{"compound": "RaBaW₂O₈", "space_group": "I4̄", "method": "HSE06", "theoretical minimum direct band gap [eV]": 6.47, "D_calc [g cm⁻³]": 6.78, "energy relative to competing phases [meV atom⁻¹]": 2}
{"compound": "Ho2(BF4)3F3", "space_group": "Pc", "method": "HSE06", "remark": "4f levels left out", "theoretical E_gap [eV]": 9.59}
{"compound": "RbAgTe", "space_group": "Pmma", "method": "r2SCAN", "D_calc [g cm⁻³]": 4.71, "energy relative to competing phases [meV atom⁻¹]": 2, "crystal binding energy relative to isolated atoms [eV/atom]": 2.68}
{"compound": "Eu₂GeS₄", "space_group": "P2₁", "method": "r2SCAN", "magnetic moment per atom [μB/atom]": 2.00}
{"compound": "RbYS₂", "space_group": "P4/nmm", "method": "HSE06", "theoretical E_gap [eV]": 1.23, "measured": "RbYS2 (R-3m): optical gap = 4.04 eV (at room temperature, from photoluminescence excitation spectra, on an Eu-doped single crystal)"}
{"compound": "MgNi₂B₂", "space_group": "Cmmm", "method": "r2SCAN", "cell volume per atom [Å³/atom]": 9.9}
{"compound": "KTlPb2S3", "space_group": "Pm", "system": "neutral S vacancy", "method": "r2SCAN+rVV10", "vacancy formation energy of the most electronegative element [eV]": 1.62, "vacancy-induced change in total magnetic moment [μB]": 0.00}
{"compound": "KPdCrF6", "space_group": "R-3m", "method": "r2SCAN+U", "cell volume per atom [Å³/atom]": 15.0}
{"compound": "Na2Zn4O5", "space_group": "C2/m", "method": "r2SCAN", "formation energy per atom [eV/atom]": -1.60}
{"compound": "Sr₄TeS₃", "space_group": "R3̄m", "method": "r2SCAN+rVV10", "cell volume per atom [Å³/atom]": 29.5}
{"compound": "vanadium(II) fluoride", "space_group": "Pbcn", "method": "r2SCAN+U", "D_calc [g cm⁻³]": 4.01, "energy relative to competing phases [meV atom⁻¹]": 9, "measured": "VF2 (P42/mnm): density = 3.96 g/cm³ (293 K)"}
{"compound": "Ba4NI5", "space_group": "I222", "method": "r2SCAN+rVV10", "D_calc [g cm⁻³]": 4.44, "energy relative to competing phases [meV atom⁻¹]": 36, "crystal binding energy relative to isolated atoms [eV/atom]": 3.88}
{"compound": "K3AlH6", "space_group": "P21/c", "method": "HSE06", "cell volume per atom [Å³/atom]": 15.4}
{"compound": "ScO₂H", "space_group": "R3̄m", "method": "PBE", "D_calc [g cm⁻³]": 3.17, "energy relative to competing phases [meV atom⁻¹]": 58, "crystal binding energy relative to isolated atoms [eV/atom]": 5.71, "measured": "ScO2H (orthorhombic, Cmcm): density = 3020 kg/m³"}
{"compound": "FeCoPt2", "space_group": "I-4m2", "method": "r2SCAN+rVV10", "cell volume per atom [Å³/atom]": 13.5}
{"compound": "NiHf2Te4", "space_group": "Pm", "method": "r2SCAN+rVV10", "formation energy per atom [eV/atom]": -0.86}
{"compound": "sodium trifluorostannate", "space_group": "R3c", "method": "rev-vdW-DF2", "theoretical minimum direct band gap [eV]": 3.92}
{"compound": "Mn3FeO4F4", "space_group": "C2", "method": "r2SCAN+U", "formation energy per atom [eV/atom]": -2.31}
{"compound": "CsVF₃", "space_group": "P6₃/mmc", "method": "r2SCAN", "magnetic moment per atom [μB/atom]": 0.00}
{"compound": "K₂Cd(N₃)₄", "space_group": "I4̄", "method": "DD-r2SCANH with spin-orbit coupling", "theoretical E_gap [eV]": 6.57}
{"compound": "monoclinic InGaO₃", "method": "r2SCAN", "magnetic moment per atom [μB/atom]": 0.00}
{"compound": "Bi₂₅O₂₄Cl₂₇", "space_group": "Pm", "method": "r2SCAN+rVV10", "formation energy per atom [eV/atom]": -1.47}
{"compound": "NaFe₂Zn₂As₃", "space_group": "P2/c", "method": "r2SCAN", "D_calc [g cm⁻³]": 5.35, "energy relative to competing phases [meV atom⁻¹]": 32, "crystal binding energy relative to isolated atoms [eV/atom]": 3.00, "total DOS at the Fermi energy [per eV per atom]": 0.03}
{"compound": "caesium sulphate", "space_group": "P3̄m1", "method": "PBE", "theoretical minimum direct band gap [eV]": 4.63}
{"compound": "CsLiMgSn", "space_group": "Pmn2₁", "method": "r2SCAN", "magnetic moment per atom [μB/atom]": 0.00}
{"compound": "Ni₂ScO₄", "space_group": "I4₁/a", "method": "r2SCAN", "theoretical E_gap [eV]": 0.71}
{"compound": "Co₂Ni₂H", "space_group": "P3̄m1", "method": "r2SCAN", "magnetic moment per atom [μB/atom]": 0.99}
{"compound": "CrMoCl6", "space_group": "R3", "method": "r2SCAN+U", "maximum local magnetic moment [μB]": 2.77, "saturation magnetization [T]": 0.00, "energy change from FM to the most stable non-FM ordering [meV per magnetic atom]": -8}
{"compound": "KLiF₂", "space_group": "I4̄2d", "method": "HSE06", "theoretical E_gap [eV]": 8.54}
{"compound": "LiHf₂N₃", "space_group": "Cmcm", "method": "r2SCAN", "cell volume per atom [Å³/atom]": 13.4}
{"compound": "cesium trifluoride", "space_group": "P4/mmm", "method": "r2SCAN+rVV10", "cell volume per atom [Å³/atom]": 24.0}
{"compound": "Th2CoSi3", "space_group": "P6/mmm", "method": "r2SCAN", "D_calc [g cm⁻³]": 8.51, "energy relative to competing phases [meV atom⁻¹]": -36, "crystal binding energy relative to isolated atoms [eV/atom]": 5.89, "total DOS at the Fermi energy [per eV per atom]": 0.30}